First-principles data

Compound, Space group, Method, Remark, Result, measured
CdO2H2, Imm2, r2SCAN+D4, -, volume 10.1 Å³ per atom, CdO2H2 (Cm): volume 9.85 Å³/atom (diffraction)
CrK3F6, P2_1/c, r2SCAN+U, the magnetic order is undecided, net magnetic moment 0.30 μB per atom, -
CrScLiSe3, P6_322, a test of r2SCAN+rVV10's magnetic order (no splitting calculated), -, mean altermagnetic splitting in HSE06 0.000 eV, -
MnBaO2, I-42d, "a learned potential, which relaxed it where DFT didn't", -, "volume, as a learned potential alone relaxes it 16.53 Å³ per atom; formation energy, as a learned potential alone relaxes it -2.399 eV per atom; energy above rivals, as a learned potential alone relaxes it 99 meV per atom", -
CuSbS2, Pnma, an optimally tuned hybrid (PBE-based), -, tuned share of exact exchange at short range 21.1 %; spread of the Wannier function that it's tuned on 2.99 Å², -
MnYAsN, Pmmn, r²SCAN, -, volume 20.4 Å³ per atom, -
Pb6PrLi, P6_3/mmc, r²SCAN, -, volume 29.2 Å³ per atom, -
Be2CeC2, Fddd, GGA-PBE, -, shear modulus 82.7 GPa; Young's modulus 212 GPa, -
BiMn2Li5P2, I4/mmm, r²SCAN, -, formation energy -0.68 eV per atom, -
Cu3BrCl2, I4/mmm, HSE, -, theoretical least direct gap 3.41 eV, -
GaNiMg2, F-43m, r²SCAN, -, shear modulus 20 GPa; Young's modulus 55 GPa, -
TaLuPb2O6, C2/c, r²SCAN, -, theoretical band gap 3.07 eV, -